Computed values

MnFe<sub>14</sub>Ga (space group Cmmm)
functional: r2SCAN meta-GGA
site magnetic moment (max.): 3.17 μ_B
volume magnetization μ<sub>0M</sub>: 2.41 T
modulus of the electron spin polarization P(E<sub>F</sub>): 54 %
min(E<sub>non</sub>-FM) − E<sub>FM</sub>: 10 meV per magnetic atom

Ba<sub>2</sub>LaCu<sub>2</sub>TaO<sub>8</sub> (space group P4/mmm)
functional: r2SCAN meta-GGA
site magnetic moment (max.): 0.51 μ_B
volume magnetization μ<sub>0M</sub>: 0.00 T
min(E<sub>non</sub>-FM) − E<sub>FM</sub>: -74 meV per magnetic atom

Cs<sub>4</sub>MnF<sub>6</sub> (space group R-3c)
functional: r2SCANh
remark: the magnetic order is undecided
site magnetic moment (max.): 4.29 μ_B
volume magnetization μ<sub>0M</sub>: 0.23 T
min(E<sub>non</sub>-FM) − E<sub>FM</sub>: 0.0 meV per magnetic atom

Ba<sub>2</sub>MnB<sub>6</sub>O<sub>12</sub> (space group R-3)
functional: r2SCAN meta-GGA
remark: the magnetic order is undecided
site magnetic moment (max.): 4.29 μ_B
volume magnetization μ<sub>0M</sub>: 0.24 T
min(E<sub>non</sub>-FM) − E<sub>FM</sub>: 0.0 meV per magnetic atom

Ca<sub>8</sub>Mn<sub>15</sub>GeSb<sub>16</sub> (space group Cm)
functional: r2SCAN+rVV10
site magnetic moment (max.): 4.29 μ_B
volume magnetization μ<sub>0M</sub>: 0.06 T
min(E<sub>non</sub>-FM) − E<sub>FM</sub>: -232 meV per magnetic atom

HfNi<sub>2</sub>Ir (space group P4/mmm)
functional: r2SCAN meta-GGA
site magnetic moment (max.): 0.28 μ_B
volume magnetization μ<sub>0M</sub>: 0.11 T
modulus of the electron spin polarization P(E<sub>F</sub>): 58 %
min(E<sub>non</sub>-FM) − E<sub>FM</sub>: 6 meV per magnetic atom

VTe (space group P4/nmm)
functional: r2SCAN+rVV10
site magnetic moment (max.): 1.74 μ_B
volume magnetization μ<sub>0M</sub>: 0.00 T
min(E<sub>non</sub>-FM) − E<sub>FM</sub>: -114 meV per magnetic atom

Na<sub>3</sub>MoO<sub>4</sub> (space group Pmn2<sub>1</sub>)
functional: r2SCAN+U+rVV10
site magnetic moment (max.): 0.45 μ_B
volume magnetization μ<sub>0M</sub>: 0.00 T
min(E<sub>non</sub>-FM) − E<sub>FM</sub>: -5 meV per magnetic atom

UNBr (space group R-3m)
functional: r2SCAN+D4
remark: the magnetic order is undecided
site magnetic moment (max.): 1.59 μ_B
volume magnetization μ<sub>0M</sub>: 0.36 T
modulus of the electron spin polarization P(E<sub>F</sub>): 100 %
min(E<sub>non</sub>-FM) − E<sub>FM</sub>: 0.0 meV per magnetic atom

Bi<sub>5</sub>CoFe<sub>4</sub>O<sub>15</sub> (space group R3c)
functional: r2SCAN meta-GGA
site magnetic moment (max.): 3.76 μ_B
volume magnetization μ<sub>0M</sub>: 0.00 T
min(E<sub>non</sub>-FM) − E<sub>FM</sub>: -220 meV per magnetic atom

HTT La<sub>2</sub>NiO<sub>4</sub>
functional: r2SCAN meta-GGA
site magnetic moment (max.): 1.50 μ_B
volume magnetization μ<sub>0M</sub>: 0.00 T
min(E<sub>non</sub>-FM) − E<sub>FM</sub>: -208 meV per magnetic atom
measured: La2NiO4 (P42/ncm): ordered moment 1.7 μB (for Ni, roughly)

Ti<sub>10</sub>CoSnSb<sub>4</sub> (space group I422)
functional: r2SCAN meta-GGA
site magnetic moment (max.): 1.57 μ_B
volume magnetization μ<sub>0M</sub>: 0.07 T
modulus of the electron spin polarization P(E<sub>F</sub>): 13 %
min(E<sub>non</sub>-FM) − E<sub>FM</sub>: 8 meV per magnetic atom

MnIn<sub>15</sub>Sb<sub>8</sub>P<sub>8</sub> (space group C2)
functional: r2SCANh
site magnetic moment (max.): 4.13 μ_B
volume magnetization μ<sub>0M</sub>: 0.05 T

La<sub>2</sub>MgCo<sub>2</sub> (space group P4/mbm)
functional: r2SCAN meta-GGA
site magnetic moment (max.): 1.57 μ_B
volume magnetization μ<sub>0M</sub>: 0.00 T
modulus of the electron spin polarization P(E<sub>F</sub>): 0.00 %
min(E<sub>non</sub>-FM) − E<sub>FM</sub>: -63 meV per magnetic atom

EuNiN (space group P4<sub>2</sub>/mmc)
functional: r2SCAN meta-GGA
site magnetic moment (max.): 6.50 μ_B
volume magnetization μ<sub>0M</sub>: 1.50 T
modulus of the electron spin polarization P(E<sub>F</sub>): 91 %

Rb<sub>24</sub>La<sub>7</sub>WSb<sub>16</sub>O<sub>48</sub> (space group Cm)
functional: r2SCAN meta-GGA
remark: the magnetic order is undecided
site magnetic moment (max.): 0.32 μ_B
volume magnetization μ<sub>0M</sub>: 0.01 T

Y<sub>5</sub>W<sub>2</sub>O<sub>12</sub> (space group C2/m)
functional: r2SCAN+rVV10
remark: the magnetic order is undecided
site magnetic moment (max.): 0.16 μ_B
volume magnetization μ<sub>0M</sub>: 0.00 T
min(E<sub>non</sub>-FM) − E<sub>FM</sub>: 0.0 meV per magnetic atom

Ba<sub>16</sub>ZnSc<sub>7</sub>Mo<sub>8</sub>O<sub>48</sub> (space group Fmmm)
functional: r2SCAN+U
remark: the magnetic order is undecided
site magnetic moment (max.): 0.52 μ_B
volume magnetization μ<sub>0M</sub>: 0.03 T

Fe<sub>4</sub>Zn<sub>5</sub> (space group I4/mmm)
functional: r2SCAN meta-GGA
site magnetic moment (max.): 2.80 μ_B
volume magnetization μ<sub>0M</sub>: 1.07 T
modulus of the electron spin polarization P(E<sub>F</sub>): 30 %
min(E<sub>non</sub>-FM) − E<sub>FM</sub>: 15 meV per magnetic atom

Mn<sub>2</sub>ZnN (space group Cmcm)
functional: r2SCAN meta-GGA
site magnetic moment (max.): 3.17 μ_B
volume magnetization μ<sub>0M</sub>: 0.00 T
modulus of the electron spin polarization P(E<sub>F</sub>): 0.00 %
min(E<sub>non</sub>-FM) − E<sub>FM</sub>: -220 meV per magnetic atom

Sr<sub>16</sub>MgGe<sub>14</sub>ReO<sub>48</sub> (space group Fm-3m)
functional: r2SCANh
remark: the magnetic order is undecided
site magnetic moment (max.): 0.43 μ_B
volume magnetization μ<sub>0M</sub>: 0.01 T

Fe<sub>13</sub>Si<sub>3</sub> (space group Pm-3m)
functional: r2SCAN meta-GGA
site magnetic moment (max.): 2.85 μ_B
volume magnetization μ<sub>0M</sub>: 2.01 T
modulus of the electron spin polarization P(E<sub>F</sub>): 48 %
min(E<sub>non</sub>-FM) − E<sub>FM</sub>: 94 meV per magnetic atom

Mn2Pd5Au5 (space group C2/m)
functional: r2SCAN+rVV10
site magnetic moment (max.): 4.24 μ_B
volume magnetization μ<sub>0M</sub>: 0.58 T
modulus of the electron spin polarization P(E<sub>F</sub>): 4 %
min(E<sub>non</sub>-FM) − E<sub>FM</sub>: 7 meV per magnetic atom

K2UF6 (space group P-62m)
functional: r2SCAN+rVV10
site magnetic moment (max.): 1.70 μ_B
volume magnetization μ<sub>0M</sub>: 0.00 T
min(E<sub>non</sub>-FM) − E<sub>FM</sub>: -5 meV per magnetic atom

Ba<sub>24</sub>Sr<sub>7</sub>MnO<sub>32</sub> (space group R3m)
functional: r2SCAN meta-GGA
remark: the magnetic order is undecided
site magnetic moment (max.): 3.81 μ_B
volume magnetization μ<sub>0M</sub>: 0.04 T
min(E<sub>non</sub>-FM) − E<sub>FM</sub>: 0.0 meV per magnetic atom

Fe<sub>2</sub>Co<sub>3</sub>Ga (space group P-3m1)
functional: DFT (PBEsol)
site magnetic moment (max.): 2.77 μ_B
volume magnetization μ<sub>0M</sub>: 1.68 T
modulus of the electron spin polarization P(E<sub>F</sub>): 11 %
min(E<sub>non</sub>-FM) − E<sub>FM</sub>: 85 meV per magnetic atom

Bi<sub>2</sub>NiO<sub>6</sub> (space group P321)
functional: r2SCAN+rVV10
site magnetic moment (max.): 1.52 μ_B
volume magnetization μ<sub>0M</sub>: 0.00 T

Sc<sub>10</sub>Sb<sub>3</sub>Te<sub>3</sub> (space group P-62m)
functional: r2SCAN+rVV10
site magnetic moment (max.): 0.29 μ_B
volume magnetization μ<sub>0M</sub>: 0.00 T
modulus of the electron spin polarization P(E<sub>F</sub>): 0.00 %
min(E<sub>non</sub>-FM) − E<sub>FM</sub>: -6 meV per magnetic atom

Nd<sub>5</sub>Ge<sub>3</sub>C (space group P-31m)
functional: r2SCAN meta-GGA
remark: 4f moments left out; the magnetic order is undecided
site magnetic moment (max.): 0.06 μ_B
volume magnetization μ<sub>0M</sub>: 0.04 T
modulus of the electron spin polarization P(E<sub>F</sub>): 3 %

Li<sub>2</sub>FeW<sub>2</sub>O<sub>8</sub> (space group P-1)
functional: r2SCAN+rVV10
site magnetic moment (max.): 3.36 μ_B
volume magnetization μ<sub>0M</sub>: 0.00 T
min(E<sub>non</sub>-FM) − E<sub>FM</sub>: -5 meV per magnetic atom

Ba<sub>2</sub>CuS<sub>3</sub> (space group Pnma)
functional: r2SCAN meta-GGA
remark: the magnetic order is undecided
site magnetic moment (max.): 0.34 μ_B
volume magnetization μ<sub>0M</sub>: 0.00 T
modulus of the electron spin polarization P(E<sub>F</sub>): 0.00 %
min(E<sub>non</sub>-FM) − E<sub>FM</sub>: -2 meV per magnetic atom

Mn<sub>16</sub>MoSi<sub>15</sub>O<sub>48</sub> (space group P1)
functional: r2SCAN+U
site magnetic moment (max.): 4.24 μ_B
volume magnetization μ<sub>0M</sub>: 0.10 T
min(E<sub>non</sub>-FM) − E<sub>FM</sub>: -19 meV per magnetic atom